Calculated properties

In2NP in Pmc2_1
functional: DFT-PBE
formation energy per atom: 0.0 eV atom⁻¹

ordered In0.5Al0.5P0.5As0.5 in R3m, -0.5% biaxial strain parallel to (0001)
functional: GFN1-xTB (tight binding)
volume per atom: 23 Å3/atom

Ni4MnVO8 in Imm2
functional: PBE+U
lattice parameter along the a axis: 6.005 Å
b lattice parameter: 6.049 Å
c: 8.202 Å

NbH in I4/mmm, -1.5% biaxial strain parallel to (001)
functional: DFT-r2SCAN
minimum optical phonon frequency ω_min at the Γ point (imaginary modes negative): 397.0 cm-1

SrCuF3 in P2/m
functional: DFT-PBE
remark: doubtful
reciprocal of the direction-averaged inverse hole effective mass: 3.912 m_e

ordered Sn0.5Ge0.5S0.5Se1.5 in P3m1
functional: r2SCAN+D3(BJ)
lattice parameter along the a axis: 3.669 Å
c: 12.23 Å
ρ: 5.360 g/cc
mean nearest-neighbor separation: 2.592 Å
distance from tin to the closest atom in its first coordination shell: 2.577 Å
longest center-to-vertex distance in the Sn coordination polyhedron: 2.666 Å

ordered Hf0.25Zr0.75N in Cmmm
functional: PET-OMat-S (machine-learned potential)
remark: without LO-TO splitting
top zone-centre optical mode: 491 cm-1

Sr4Bi3 in I-43d, uniaxial strain ε = +1.2% along [111]
functional: DFT-PBEsol
lattice parameter along the a axis: 10.05 Å
ρ: 6.389 g/cc
mean nearest-neighbor separation: 3.366 Å
distance from strontium to the closest atom in its first coordination shell: 3.365 Å
longest center-to-vertex distance in the Sr coordination polyhedron: 3.851 Å
mean ε_trans: -0.406 %
expt.: unstrained Sr4Bi3 (I-43d): a = 10.101 Å (single crystal, single-crystal X-ray diffraction)

Nb2FeCo3 in P63/mmc
functional: DFT-PBEsol
formation energy per atom: -0.2 eV atom⁻¹

Pt3NiAl4 in R3
functional: PET-OMat-S (machine-learned potential)
volume per atom: 14 Å3/atom

In2AlBAs4 in Cm
functional: PET-OMAD-S (machine-learned potential)
K_0: 67 GPa

YNbO4 in P-4m2
functional: GW (G₀W₀@PBE)
calculated E_g: 2.9 eV
expt.: YNbO4 (C2/c): band gap = 4.1 eV

BaCuTiO4 in I4mm, at 8 GPa
functional: DFT (LDA)
calculated E_g: 0.0 eV

orthorhombic ZnCl2, uniaxial strain ε = -0.8% along [010]
functional: DFT-PBEsol
lattice parameter along the a axis: 6.397 Å
b lattice parameter: 7.750 Å
c: 6.107 Å
ρ: 2.990 g/cc
mean nearest-neighbor separation: 2.264 Å
distance from zinc to the closest atom in its first coordination shell: 2.263 Å
expt.: ZnCl2 (Pna21): a = 6.443, b = 7.693, c = 6.125 Å (X-ray diffraction, on the paper's own axes); unstrained ZnCl2 (δ, Pna21): density = 2.98 g/cm³ (calculated from lattice parameters)

HgSb3 in Pm-3m
functional: DFT (LDA)
remark: doubtful
near-Fermi-level density of states (DOS, window half-width ≈ 0.2 eV): 0.719 states/eV per atom
average band velocity magnitude at E_F: 5.424 10⁵ m/s

CsCl-type AgLa
functional: DFT-r2SCAN
volume per atom: 28 Å3/atom
expt.: volume = 26.58 Å³/atom (diffraction)

ZnCd3S4 in P-43m
functional: WC
Poisson's ratio from the Hill-averaged bulk and shear moduli: 0.363
polycrystalline longitudinal sound velocity: 4.513 km/s
transverse sound velocity v_t of the polycrystalline aggregate: 2.092 km/s
Debye temperature from elastic constants: 245.0 K

YGaAlN3 in P2_1, +2.4% strain along [010], no Poisson relaxation
functional: DFT-PBE
electron effective mass m*: 0.98 m_e

InAlO3 in R3c, +2% biaxial strain parallel to (0001)
functional: PET-OMat-S (machine-learned potential)
strain energy: 10.83 meV/atom
average in-plane stress (σ_xx + σ_yy)/2 (tensile > 0): 8.130 GPa

InGa4N3As2 in R3m
functional: DFT-PBEsol
ρ: 5.944 g/cc
mean nearest-neighbor separation: 2.062 Å
lattice parameter along the a axis: 3.558 Å
c: 44.76 Å
average of the 4 shortest interatomic distances from the N site: 2.087 Å

ordered In0.2Ga0.6Al0.2Sb in R3m, (0001) plane strained biaxially by +2%, remaining dimensions unchanged
functional: PET-OMAD-S+D3(BJ) (machine-learned potential)
strain energy: 8.339 meV/atom
average in-plane stress (σ_xx + σ_yy)/2 (tensile > 0): 2.242 GPa

Co3Ag in Pmmm, (001) plane strained biaxially by +3%, remaining dimensions unchanged
functional: DFT-PBEsol
mean nearest-neighbor separation: 2.428 Å
distance from silver to the closest atom in its first coordination shell: 2.675 Å
longest center-to-vertex distance in the Ag coordination polyhedron: 2.714 Å

Pt6Si2Ge in P-6
functional: PET-OMat-S (machine-learned potential)
remark: without LO-TO splitting
top zone-centre optical mode: 353 cm-1

NbMoSe4 in P-6m2
functional: PBE+D3(BJ)
near-Fermi-level density of states (DOS, window half-width ≈ 0.2 eV): 0.468 states/eV per atom